Computed values

## tetragonal Ru2Si3 [P-4c2], Co substituting for Ru (6-fold site), 6.25% Co
DFT-PBEsol results
lattice constant a: 5.539 Å
lattice constant c: 8.807 Å
mean distance from the doped site to its 6 nearest neighbours: 2.359 Å
change in volume per atom: -0.868 %

## Zr6AlSn [Pm-3], Zn substituting for Al, 1 in 4
DFT-r2SCAN results
lattice constant a: 5.586 Å
mean distance from the doped site to its 12 nearest neighbours: 3.120 Å
change in volume per atom: -0.229 %

## TaSiC₂ [P3m1, trigonal], boron substituting for silicon (B_{Si}), 25% B
DFT-PBEsol results
lattice constant a: 3.180 Å
lattice constant c: 5.339 Å
mean distance from the doped site to its 4 nearest neighbours: 1.771 Å
change in volume per atom: -4.094 %

## Sn₆C₅Ge [P3m1, trigonal], gallium substituting for tin (Ga_{Sn}) (site 2 of 6), 1 in 18
DFT-r2SCAN results
lattice constant a: 3.638 Å
lattice constant c: 18.31 Å
mean distance from the doped site to its nearest neighbour: 1.968 Å
change in volume per atom: -1.638 %

## Hf3Nb5N8 [Amm2]
DFT-r2SCAN results
lattice constant a: 4.435 Å
lattice constant b: 6.333 Å
lattice constant c: 12.64 Å
density: 10.40 g/cm³
mean distance to the nearest neighbour: 2.182 Å
mean distance from N to its 6 nearest neighbours: 2.236 Å

## A-type Ce₂O₃
DFT-PBEsol results
lattice constant a: 3.789 Å
lattice constant c: 5.933 Å
density: 7.389 g/cm³
mean distance to the nearest neighbour: 2.357 Å
shortest distance between two atoms: 2.290 Å
experimental value: a = 3.892, c = 6.059 Å (trigonal A-type sesquioxide, 300 K, neutron powder diffraction), density = 6.86 g/cm³ (293 K)

## Hf₂Zr₂TiN₅ [R3̄m, rhombohedral], tantalum substituting for zirconium (Ta_{Zr}), 16.7% Ta
DFT-PBEsol results
lattice constant a: 3.153 Å
lattice constant c: 38.49 Å
mean distance from the doped site to its 6 nearest neighbours: 2.226 Å
change in volume per atom: -0.894 %

## InBr [Cmcm, orthorhombic], sulfur substituting for bromine (S_{Br}), 8.33% S
rev-vdW-DF2 results
lattice constant a: 4.617 Å
lattice constant b: 12.23 Å
lattice constant c: 4.324 Å
mean distance from the doped site to its 5 nearest neighbours: 2.876 Å
change in volume per atom: -5.212 %

## Pb₆SSe₃Te₂ [P3m1, trigonal], antimony substituting for lead (Sb_{Pb}) (site 6 of 6), 1 in 18
DFT-r2SCAN results
lattice constant a: 4.412 Å
mean distance from the doped site to its 6 nearest neighbours: 2.973 Å
change in volume per atom: -0.126 %

## beta-Li₃PO₄, fluorine substituting for oxygen (F_{O}) (site 2 of 3), 1 in 16
DFT-r2SCAN results
lattice constant a: 6.061 Å
lattice constant b: 5.333 Å
lattice constant c: 4.839 Å
mean distance from the doped site to its nearest neighbour: 1.780 Å
change in volume per atom: 2.691 %

## ZrTi2Ga4 [I4/mmm]
DFT-r2SCAN results
lattice constant a: 6.525 Å
lattice constant c: 5.438 Å

## LiAgF4 [P21/c]
DFT-PBEsol results
lattice constant a: 5.377 Å
lattice constant b: 7.389 Å
lattice constant c: 9.021 Å
density: 3.945 g/cm³
mean distance to the nearest neighbour: 1.913 Å
β of the conventional cell: 116.3 °

## TaNbCN [P3m1, trigonal]
DFT-r2SCAN results
lattice constant a: 2.999 Å
lattice constant c: 5.732 Å

## In₂PO₅ [P1̄, triclinic], fluorine substituting for oxygen (F_{O}) (site 3 of 5), 1 in 20
DFT-PBE results
lattice constant a: 5.405 Å
lattice constant b: 6.590 Å
lattice constant c: 7.199 Å
mean distance from the doped site to its nearest neighbour: 1.641 Å
change in volume per atom: 6.041 %

## TaTi3Se8 [P-3m1]
PBE+D3(BJ) results
lattice constant a: 3.472 Å
lattice constant c: 23.70 Å

## In₂CS [P3m1, trigonal], tin substituting for indium (Sn_{In}) (4-fold site), under +1% of biaxial strain in the (0001) plane (on the ordered crystal's own axes), 25% Sn
DFT-PBEsol results
lattice constant a: 3.828 Å
lattice constant c: 6.680 Å
mean distance from the doped site to its nearest neighbour: 2.175 Å
change in volume per atom: 1.417 %

## SnSi3Ge4 [P3m1], Bi substituting for Sn, 1 in 4
DFT-PBEsol results
lattice constant a: 4.024 Å
lattice constant c: 13.25 Å
mean distance from the doped site to its 4 nearest neighbours: 2.677 Å
change in volume per atom: 0.786 %

## PtPdSi₂ [Pmn2₁, orthorhombic]
DFT (LDA) results
lattice constant a: 3.527 Å
lattice constant b: 5.542 Å
lattice constant c: 5.956 Å
density: 10.20 g/cm³
mean distance to the nearest neighbour: 2.415 Å
shortest distance between two atoms: 2.408 Å

## HfTiS₄ [Cmmm, orthorhombic]
DFT-r2SCAN results
lattice constant a: 8.389 Å
lattice constant b: 8.451 Å
lattice constant c: 3.571 Å

## TiNbGa₂ [Pmmm, orthorhombic]
DFT (LDA) results
lattice constant a: 2.788 Å
lattice constant b: 3.921 Å
lattice constant c: 5.543 Å
density: 7.680 g/cm³
mean distance to the nearest neighbour: 2.738 Å
shortest distance between two atoms: 2.710 Å

## SrFeCO₂ [P4/mmm, tetragonal], nitrogen substituting for carbon (N_{C}), 25% N
DFT-PBEsol results
lattice constant a: 3.949 Å
lattice constant c: 3.604 Å
mean distance from the doped site to its 2 nearest neighbours: 1.827 Å
change in volume per atom: -1.311 %

## BaSi₆N₈ [Imm2, orthorhombic], carbon substituting for nitrogen (C_{N}) (site 1 of 3), 6.25% C
DFT-r2SCAN results
lattice constant a: 7.972 Å
lattice constant b: 9.357 Å
lattice constant c: 4.874 Å
mean distance from the doped site to its 3 nearest neighbours: 1.816 Å
change in volume per atom: 1.212 %

## Fe7Co [I4/mmm], under -2.4% of biaxial strain in the (001) plane
DFT-PBEsol results
lattice constant a: 5.458 Å
lattice constant c: 5.773 Å

## ZnSe₂O₅ [Pbcn, orthorhombic]
DFT-PBEsol results
lattice constant a: 6.805 Å
lattice constant b: 10.44 Å
lattice constant c: 6.014 Å
experimental value: a = 6.797, b = 10.412, c = 6.068 Å (X-ray diffraction, on the paper's own axes)

## AgAuCd₂Sb₂ [R3m, rhombohedral]
DFT-PBE results
lattice constant a: 4.722 Å
lattice constant c: 23.13 Å
density: 8.624 g/cm³
mean distance to the nearest neighbour: 2.888 Å
shortest distance between two atoms: 2.887 Å

## Cu₂GeSe₃ [Cm, monoclinic], bismuth substituting for germanium (Bi_{Ge}), 1 in 5
DFT-PBE results
lattice constant a: 6.963 Å
lattice constant b: 11.93 Å
lattice constant c: 4.088 Å
mean distance from the doped site to its 4 nearest neighbours: 2.815 Å
change in volume per atom: 2.383 %

## NbWMo₂S₈ [Pmm2, orthorhombic]
rev-vdW-DF2 results
lattice constant a: 3.211 Å
lattice constant b: 12.17 Å
lattice constant c: 5.566 Å

## Sr₂SnS₄ [Ama2, orthorhombic], gallium substituting for tin (Ga_{Sn}), 1 in 4
DFT-r2SCAN results
lattice constant a: 9.917 Å
lattice constant b: 10.37 Å
lattice constant c: 7.311 Å
mean distance from the doped site to its 4 nearest neighbours: 2.295 Å
change in volume per atom: -1.787 %

## HgTi₃ [Pm3̄m, cubic], zinc substituting for mercury (Zn_{Hg}), 1 in 8
DFT (LDA) results
lattice constant a: 4.022 Å
mean distance from the doped site to its 12 nearest neighbours: 2.783 Å
change in volume per atom: -1.077 %

## Zn₆S₄SeTe [P3m1, trigonal], bismuth substituting for tellurium (Bi_{Te}), 1 in 4
DFT-PBEsol results
lattice constant a: 3.888 Å
lattice constant c: 19.38 Å
mean distance from the doped site to its 4 nearest neighbours: 2.614 Å
change in volume per atom: -0.028 %

## CoPt2Cu [Pmmm]
DFT-PBEsol results
lattice constant a: 2.707 Å
lattice constant b: 3.584 Å
lattice constant c: 5.411 Å
density: 16.22 g/cm³
mean distance to the nearest neighbour: 2.618 Å
shortest distance between two atoms: 2.614 Å

## HfTiSiGe [P1, triclinic]
DFT-PBEsol results
lattice constant a: 3.687 Å
lattice constant b: 5.168 Å
lattice constant c: 7.280 Å